TaSiP (P4/nmm, No. 129) | rev-vdW-DF2 | mean atomic volume 15.2 Å^3/atom
ordered Ta0.5Nb0.5W0.5Mo0.5 (I4/mmm, No. 139), -1.5% biaxial strain parallel to (001) | r²SCAN | mean atomic volume 16.4 Å^3/atom
zirconium trisulphide (ZrS3) (P21/m, No. 11), +2% [100] uniaxial strain | PET-OMat-S+D3(BJ) (machine-learned potential) | mean atomic volume 20.4 Å^3/atom
tantalum(III) nitride (TaN) (Pm-3m, No. 221) | LDA | mean atomic volume 12.2 Å^3/atom [lab value: TaN (P6/mmm): volume 11.31 Å³/atom (diffraction)]
In4As3Bi (Amm2) | r2SCAN+D3(BJ)+SOC | mean atomic volume 30.4 Å^3/atom
stibnite antimony(III) sulfide (Pnma, No. 62) | PET-MAD-S 1.6+D3(BJ) (machine-learned potential) | mean atomic volume 24.5 Å^3/atom [lab value: volume 24.33 Å³/atom (225 K, diffraction)]
ordered MgIn0.5Ga1.5O4 (R-3m, No. 166) | r²SCAN | mean atomic volume 11.0 Å^3/atom
HfSn3S3Se5 (P3m1, No. 156) | HSE06+D3(BJ) | mean atomic volume 23.4 Å^3/atom
dibarium silicate (Ba2SiO4) (I4/mmm, No. 139) | r²SCAN | mean atomic volume 14.0 Å^3/atom [lab value: Ba2SiO4 (Pnma): volume 15.84 Å³/atom (diffraction)]
SnAsSe (Pnna, No. 52) | rVV10 | mean atomic volume 30.2 Å^3/atom
ordered Mg0.5Zn0.5BeSe1.5S0.5 (Cm, No. 8) | mBEEF | mean atomic volume 19.8 Å^3/atom
moganite (silicon(IV) oxide) (C2/c, No. 15), +1.5% biaxial strain parallel to (100) | HSE12s (remark: doubtful) | mean atomic volume 13.7 Å^3/atom [lab value: unstrained SiO2 (C2/c): volume 12.67 Å³/atom (298 K, diffraction)]
ordered Hg0.25Cd0.75O (Pmmm, No. 47), -1.5% [010] uniaxial strain | r2SCAN+D3(BJ)+SOC | mean atomic volume 13.2 Å^3/atom
Mg5SSe4 (Immm), +1.2% uniaxial strain along [010] | PET-OMat-S (machine-learned potential) | mean atomic volume 20.4 Å^3/atom
Ag2HgGeTe4 (I-4, No. 82) | HSE06 | mean atomic volume 32.5 Å^3/atom
strontium scandate (SrSc2O4) (Pnma, No. 62) | PBEsol | mean atomic volume 12.2 Å^3/atom
chalcopyrite silver indium disulfide | WC | mean atomic volume 24.2 Å^3/atom [lab value: volume 24.16 Å³/atom (diffraction)]
TiIr (Cmmm, No. 65), -0.75% biaxial strain parallel to (001) | HSE06 | mean atomic volume 14.6 Å^3/atom [lab value: unstrained TiIr (P4/mmm): volume 14.74 Å³/atom (diffraction)]
CdPb3Sn2S6 (Pm, No. 6), under 3 GPa pressure | PET-OMat-S (machine-learned potential) | mean atomic volume 24.2 Å^3/atom
V2MoCr (Fm-3m), -0.75% uniaxial strain along [110] | HISS | mean atomic volume 13.0 Å^3/atom
Mg3Pt2Ag (P4/mmm, No. 123) | r2SCAN+rVV10 | mean atomic volume 16.1 Å^3/atom
MgHgSn2AsP3 (P1) | MACE-MPA-0 (machine-learned potential) | mean atomic volume 26.3 Å^3/atom
PbPdPt2O6 (Cmmm, No. 65) | GAM | mean atomic volume 13.2 Å^3/atom
LiAgZnIn (F-43m) | r2SCAN+SOC | mean atomic volume 17.0 Å^3/atom